[DFT-LDA] tetragonal Ag3 Ca1 Si1 (I4mm, No. 107): volume = 19 Å³ per atom
[r2SCAN meta-GGA] trigonal Al2 As2 In1 N1 (P3m1, No. 156), ε_biax = -1.5% in the (0001) plane: volume = 20 Å³ per atom
[DFT-LDA] cubic CaSiO3 perovskite (Pm-3m): volume = 9 Å³ per atom [measured: CaSiO3 (P-1): volume = 12.18 Å³/atom (diffraction)]
[PET-MAD-S 1.6 (machine-learned potential)] rhombohedral As1 Cu3 S1 Se3 (R3m, No. 160), under 4 GPa: volume = 20 Å³ per atom
[DFT-LDA] trigonal Mo6 Ta2 Ti1 (P-31m, No. 162): volume = 15 Å³ per atom
[r2SCAN meta-GGA] Sr6SnS8 (Fm-3m): volume = 29 Å³ per atom
[r2SCAN meta-GGA] trigonal C2 Ge1 Pb2 Sn1 (P3m1, No. 156): volume = 22 Å³ per atom
[vdW-DF3-opt2] PbSn3Te4 (Cmmm): volume = 33 Å³ per atom
[rev-vdW-DF2] orthorhombic As1 Ga1 In1 N1 (Pmn2_1, No. 31): volume = 20 Å³ per atom
[MS-PBEl] tetragonal O8 Sc1 V2 Y1 (I-4, No. 82), ε_biax = +1.5% in the (001) plane: volume = 12 Å³ per atom
[Stillinger-Weber (force field)] trigonal Cd3 Hg3 Se5 Te1 (P3m1, No. 156): volume = 29 Å³ per atom
[r2SCAN0] monoclinic Cd6 Se1 Te5 (Cm, No. 8): volume = 34 Å³ per atom